{"compound": "CdCoTi2O6", "space_group": "Pmc21", "method": "PBE+U", "maximum atom-resolved spin moment [μB]": 2.720}
{"compound": "La2Mn2O3Se2", "space_group": "I4/mmm", "system": "-2% axial strain in the [100] direction", "method": "DFT (LDA)", "maximum atom-resolved spin moment [μB]": 4.466, "measured": "unstrained La2Mn2O3Se2 (tetragonal layered, I4/mmm): ordered moment = 4.5 μB (for Mn, neutron powder diffraction)"}